Compound  Symmetry  System  Method  Remark  Result  measured
triclinic V4HCl  P-1  -  PBEsol  -  electronic density of states near the Fermi level (within about 0.2 eV) 0.726 states/eV per atom  -
rutile SnO2  P42/mnm  +1.5% uniaxial strain along [001]  rigid-ion Morse (force field)  -  cell volume per atom 12 A^3/atom  unstrained SnO2 (P42/mnm): volume = 11.91 Å³/atom (diffraction)
tetragonal ZnAuMn2  P4/mmm  -  PET-OMat-S (machine-learned potential)  -  cell volume per atom 15 A^3/atom  -
cubic LaAl  Pm-3m  -  PET-OMat-S (machine-learned potential)  without LO-TO splitting  top zone-centre optical mode 184 cm-1  -
Nb5Ge3  I4/mcm  -  PW91  -  electronic density of states near the Fermi level (within about 0.4 eV) 0.575 states/eV per atom  -
AlVO4  Cmmm  on the lattice of GaVO4  PBE  -  calculated lowest direct bandgap 0.386 eV  -
Mn2Sb2Te5  P-3m1  -  rev-vdW-DF2  -  magnetization M 1.1 Bohr magnetons per atom  -
trigonal Cd2HgTe3  P3m1  -  PBE+D3  -  ΔHf -0.3 eV/atom  -